InTaF$_6$ (R$\bar{3}$) was studied in GGA-PBEsol, where its ε$_∞$ (isotropic average) equals 2.301, its n$_{avg}$ (long-wavelength limit, mean over directions) equals 1.517 and its signed birefringence (n$_ε$ − n$_ω$) equals 0.024.
TaFeTe$_2$ (P3m1) (moments aligned ↑↑↓) was studied in HSE06+D3(BJ), where its net spin moment equals 0.15 Bohr magnetons per atom.
Within LDA, RbBaRhF6 (F-43m) is found to have a theoretical minimum direct band gap of 2.075 eV.
Ta$_3$Sb$_4$ (I4/mmm) was studied in r²SCAN, where its cell length a equals 3.609 angstrom, its c-axis lattice parameter equals 22.39 angstrom, its density ρ equals 11.72 g/cm^3 and its mean distance to the closest neighbouring atom equals 2.873 angstrom.
Within r²SCAN+SOC, HfMnRhCo (F$\bar{4}$3m) is found to have a net spin moment of 1.27 Bohr magnetons per atom.
Within r²SCAN, β-TeO$_3$ (-2.4% uniaxial deformation along [0001]) is found to have a mean atomic volume of 11.5 Å^3/atom. In experiments on unstrained TeO3 (R-3c), the volume is 11.35 Å³/atom (diffraction).
Within EAM (force field), FeCu$_3$Ni$_3$ (I4mm) is found to have an incompressibility of 143 GPa.
Ag$_4$Co (Ibam) (-0.75% uniaxial deformation along [100]) was studied in HSE, where its density of states within about 0.2 eV of the Fermi energy equals 0.271 states/eV per atom, its spin polarization near the Fermi level equals -7.94 % and its maximum spin magnetic moment on a single atom equals 2.183 μB.
Within LDA, Y$_3$Tl (Pm$\bar{3}$m) ((111) plane strained biaxially by +0.75%) is found to have a density of states within about 0.2 eV of the Fermi energy of 1.501 states/eV per atom, an average band velocity magnitude at E$_F$ of 2.267 10⁵ m/s, a total energy per atom referenced to zero strain of 1.029 meV per atom and a ⟨σ$_∥$⟩ (tension positive) of 0.777 GPa.
Within PBE0-1/3, NaBe$_2$Zn$_2$P$_3$ (R3m) (ordered, space group R3m, 50% unlike pairs) is found to have a median photon energy of the optical transitions of 6.481 eV.
Sr2MgS3 (P-3m1) was studied in MS2, where its formation energy from the elements equals -2.04 eV atom⁻¹.
Ba2IrScO6 (P4/mmm) (P4/mmm order with 67% unlike pairs) was studied in TM (remark: doubtful: it includes the strain energy of another functional's geometry), where its total energy with respect to the Fm$\bar{3}$m-ordered phase equals 64.27 meV per atom.
Within r²SCAN, LuWO$_4$ (C2/c) is found to have a density ρ of 9.943 g/cm^3, a mean distance to the closest neighbouring atom of 1.965 angstrom, a cell length a of 6.721 angstrom, a length of lattice vector b of 10.83 angstrom, a c-axis lattice parameter of 5.023 angstrom and a β (conventional cell) of 129.4 deg.
Within PBEsol+DMFT, C4H12Br4CuN2 (C2/c) (at 6 GPa) is found to have a largest persistent d-electron local moment in the paramagnet of 0.085 μB, an instantaneous d-shell moment (maximum over sites) of 0.355 μB and a quasiparticle mass enhancement factor m*/m$_b$ of 1.033.
Y$_4$AuZn (P4/mmm) ((001) plane strained biaxially by -1.2%) was studied in MACE-MPA-0 (machine-learned potential), where its mean atomic volume equals 26.6 Å^3/atom.
Within HSE, Sr$_2$HgGe (Fm$\bar{3}$m) (remark: doubtful) is found to have an optical constant k at λ = 589 nm of 3.830 and an optical constant k at λ = 193 nm of 1.890.